Computed values

When monoclinic HfGeBr4Cl2 (space group Cm, monoclinic) is calculated with r2SCAN, the volume per atom is 36.5 Å³ per atom.

When Dy4ScS7 (space group C2/m) is calculated with r2SCAN+rVV10, the volume per atom is 21.7 Å³ per atom.

When monoclinic LiSnBi3 (space group P21/m, monoclinic) is calculated with r2SCAN+rVV10, the volume per atom is 29.2 Å³ per atom.

When tetragonal La2Zn3Al5 (space group P4mm, tetragonal) (without spin polarization) is calculated with r2SCAN, the volume per atom is 20.0 Å³ per atom.

When orthorhombic CdSnAsP (space group I212121, orthorhombic) is calculated with r2SCAN+rVV10, the volume per atom is 26.5 Å³ per atom.

When tetragonal Nb6InSi (space group P-4, tetragonal) is calculated with r2SCAN, the volume per atom is 18.2 Å³ per atom.

We ran r2SCAN on Ti4OsIr6Al4 (space group P-43m) and found that its volume per atom is 14.7 Å³ per atom.

When tetragonal CsCuO (space group I4/mmm, tetragonal) is calculated with r2SCAN+U, the volume per atom is 24.4 Å³ per atom. Experimentally, CsCuO (Ama2) has a volume of 25.60 Å³/atom (diffraction).

When Mn2HF3 (space group C222) is calculated with r2SCAN+U, the volume per atom is 14.0 Å³ per atom.

When BeGaNS (space group P3m1) is calculated with r2SCAN, the volume per atom is 12.7 Å³ per atom.

When Sr3Ca2Ge (space group P4132) is calculated with r2SCAN, the volume per atom is 43.5 Å³ per atom.

We ran r2SCAN on sperrylite (PtAs2) and found that its volume per atom is 18.1 Å³ per atom. In the lab, it shows a volume of 17.70 Å³/atom (diffraction).

We ran r2SCAN+rVV10 on K3Cu3P2 (space group R-3m) and found that its volume per atom is 22.6 Å³ per atom. Experimentally, it has a volume of 23.53 Å³/atom (diffraction).

When cubic CsBaSb (space group P-43m, cubic) is calculated with r2SCAN, the volume per atom is 50.6 Å³ per atom.

We ran r2SCAN on LaPt3B (space group P4mm) and found that its volume per atom is 16.8 Å³ per atom.

When monoclinic Ag2In2Te3Se (space group C2, monoclinic) is calculated with r2SCAN, the volume per atom is 32.5 Å³ per atom.

When cubic VCo3 (space group Pm-3m, cubic) is calculated with r2SCAN, the volume per atom is 10.8 Å³ per atom. In the lab, VCo3 (P6/mmm) shows a volume of 11.21 Å³/atom (diffraction).

When rhombohedral TlInSeS (space group R3m, rhombohedral) is calculated with HSE06+D3, the volume per atom is 24.4 Å³ per atom.

We ran rev-vdW-DF2 on rhombohedral CuAs2Te2 (space group R-3m, rhombohedral) and found that its volume per atom is 24.0 Å³ per atom.

We ran HSE06 on orthorhombic PbZrO3 (without spin polarization) and found that its volume per atom is 14.3 Å³ per atom. When PbZrO3 (Pbam) is measured, the volume is 14.27 Å³/atom (100 K, diffraction).

We ran r2SCANh on orthorhombic SrBi4Ta2O11Te (space group Pmc21, orthorhombic) and found that its volume per atom is 15.5 Å³ per atom.

When trigonal Zr3TiN4 (space group P-3m1, trigonal) is calculated with r2SCAN, the volume per atom is 11.4 Å³ per atom.

We ran r2SCAN+rVV10 on orthorhombic C20H56Br (space group Cmm2, orthorhombic) and found that its volume per atom is 10.2 Å³ per atom.

We ran PBEsol on Sc6O5N (space group P-3m1) and found that its volume per atom is 10.8 Å³ per atom.

When hexagonal KZnAs (space group P63/mmc, hexagonal) is calculated with r2SCAN+rVV10, the volume per atom is 25.7 Å³ per atom. In experiments on it, the volume is 26.43 Å³/atom (diffraction).

When trigonal KHg2NbMo2Te3Se3 (space group P31m, trigonal) is calculated with r2SCAN+rVV10, the volume per atom is 24.9 Å³ per atom.

When tetragonal HgZnTe2 (space group P-4m2, tetragonal) is calculated with r2SCAN, the volume per atom is 31.8 Å³ per atom.

We ran r2SCAN on Hf2FeNiAs2 (space group I-42d) and found that its volume per atom is 16.1 Å³ per atom.

When rhombohedral InAlF6 (space group R-3, rhombohedral) is calculated with r2SCAN, the volume per atom is 12.5 Å³ per atom.

We ran r2SCAN on CuGe2O5 (space group Pmma) and found that its volume per atom is 13.1 Å³ per atom.

When tetragonal Be2NiO3 (space group P42/mmc, tetragonal) is calculated with r2SCAN, the volume per atom is 7.8 Å³ per atom.

We ran r2SCAN on tetragonal NaScSi (space group P4/nmm, tetragonal) and found that its volume per atom is 25.9 Å³ per atom.